PET-OMat-S (machine-learned potential) predicts that Cu₅Ta [P-62m, hexagonal] has a bulk elastic modulus of 154 GPa.

PET-OMat-S (machine-learned potential) gives full-Heusler SnRu₂Zr a bulk elastic modulus of 188 GPa.

MACE-MPA-0 (machine-learned potential) gives NaSeO₄ [P-1, triclinic] a bulk elastic modulus of 28 GPa.

rev-vdW-DF2 predicts that zirconium disulfide (ZrS₂) [R-3m, rhombohedral] has a bulk elastic modulus of 36 GPa. Experimentally, ZrS2 (P-3m1) has a bulk modulus of 32.7 GPa (powder, synchrotron XRD without pressure medium).

GFN1-xTB (tight binding) gives Bi₂ScSe₄ [R-3m, rhombohedral] (remark: doubtful: it relaxed to a cell whose proportions differ from the given one's by over 8%) a bulk elastic modulus of 41 GPa.

optB88-vdW predicts that Hf3Sn2 [P4/mbm] has a bulk elastic modulus of 108 GPa.

PBEsol predicts that Ga₂HfF₈ [C2/m, monoclinic] has a bulk elastic modulus of 50 GPa.

rVV10 predicts that antimony triiodide (SbI₃) [C2/m, monoclinic] (lattice fixed to that of RuI₃) has a bulk elastic modulus of 56 GPa.

MACE-MPA-0+D3(BJ) (machine-learned potential) gives Zr₃TiS₆Se₂ [R-3m, rhombohedral] a bulk elastic modulus of 47 GPa.

rev-vdW-DF2 predicts that Sc2Se3 [Pnma] has a bulk elastic modulus of 78 GPa.

r2SCAN gives TiAl₂MnO₆ [R3, rhombohedral] (remark: not the ground state) a bulk elastic modulus of 216 GPa.

PBEsol predicts that Lu₄AsP₃ [Pm-3m, cubic] has a bulk elastic modulus of 92 GPa.

rVV10 gives Hf₅SSe₉ [P3m1, trigonal] a bulk elastic modulus of 36 GPa.

PET-OMat-S (machine-learned potential) gives LuRhH6 [R-3m] a bulk elastic modulus of 75 GPa.

PBEsol gives MgAg2MoSe4 [I-4] (remark: not the ground state) a bulk elastic modulus of 56 GPa.

PBEsol gives Pb₂SnSi₁₃ [P-42m, tetragonal] (lattice fixed to that of SnGe₂Si₁₃) a bulk elastic modulus of 105 GPa.

vdW-DF3-opt1 predicts that Al₂Co [Fm-3m, cubic] has a bulk elastic modulus of 124 GPa.

PBEsol predicts that CdNiC₆N₆ [Fm-3m, cubic] has a bulk elastic modulus of 49 GPa.

MACE-MPA-0 (machine-learned potential) predicts that HfV4C4P [I4/mmm] has a bulk elastic modulus of 213 GPa.

r2SCAN gives Al₈P₅As₃ [Amm2, orthorhombic] a bulk elastic modulus of 85 GPa.

SevenNet-0 (machine-learned potential) gives RuBa₂LiO₆ [I4/mmm, tetragonal] (lattice fixed to that of LiSr₂RuO₆) a bulk elastic modulus of 157 GPa.

SevenNet-0 (machine-learned potential) predicts that TlHF2 [R-3m] has a bulk elastic modulus of 20 GPa.

PBEsol predicts that Rb2MgZnF6 [Fm-3m] (on the lattice of Rb2MgCdF6) has a bulk elastic modulus of 44 GPa.

PBEsol predicts that Ga₂ZnHf [P4/mmm, tetragonal] has a bulk elastic modulus of 118 GPa.

PET-OMat-S (machine-learned potential) predicts that AgPd₂NiMg₄ [R-3m, rhombohedral] has a bulk elastic modulus of 83 GPa.

PBEsol gives AlNa₂H₅ [P4/mmm, tetragonal] a bulk elastic modulus of 25 GPa.

GFN1-xTB (tight binding) gives AlAg₇ [Pmmm, orthorhombic] (remark: doubtful: it relaxed to a cell whose proportions differ from the given one's by over 8%) a bulk elastic modulus of 102 GPa.

PET-OMat-S (machine-learned potential) gives MnFeHfGe2 [I-4m2] a bulk elastic modulus of 142 GPa.

optPBE-vdW gives InZnKCl₆ [P312, trigonal] a bulk elastic modulus of 22 GPa.

HSE06 predicts that BaRh3Zn2 [P6/mmm] has a bulk elastic modulus of 113 GPa.

PBEsol gives CsCuZnSe2 [Cmme] a bulk elastic modulus of 23 GPa.

MACE-MPA-0 (machine-learned potential) predicts that Mn₃GeN₂ [P6₃/mmc, hexagonal] has a bulk elastic modulus of 75 GPa.